According to DSH, tungsten disulfide (WS2) (space group P-6m2) has a calculated Eg of 1.8 eV. When WS2 (P-6m2) is measured, the optical gap is 2.01 eV (film, 1 layer, A exciton absorption peak).
At the PBEsol level, UTi2 (space group Fd-3m) shows a calculated Eg of 0.0 eV.
According to HSE06, PtCuSn6 (space group R-3) has a calculated Eg of 0.0 eV.
According to DD-PBE0, double perovskite Ba2MoNiO6 (remark: not the ground state) has a calculated Eg of 2.8 eV.
At the HLE16 level, C2H8ZnN2O4Te2 (space group P21/c) (at 8 GPa) shows a calculated Eg of 2.3 eV.
According to r2SCAN, Ba2Au4Zn3Ga (space group P-4m2) (+4.5% biaxial strain in the (001) plane) has a calculated Eg of 0.0 eV.
According to MS-B86bl, TaRuPd4 (space group F-43m) has a calculated Eg of 0.0 eV.
At the HSE06+D3(BJ) level, AuHSe (space group P-1) shows a calculated Eg of 0.0 eV.
At the PBEsol level, CoPtNi4Al8 (space group P2/m) shows a calculated Eg of 0.0 eV.
According to TASK, selenium dioxide (SeO2) (space group Pmc21) (at 1 GPa) has a calculated Eg of 4.7 eV.
At the HISS level, IrCoNi2Si8 (space group R-3m) (at 6 GPa) shows a calculated Eg of 0.0 eV.
According to PBEsol, Ti3Sn5 (space group Pmmm) has a calculated Eg of 0.0 eV.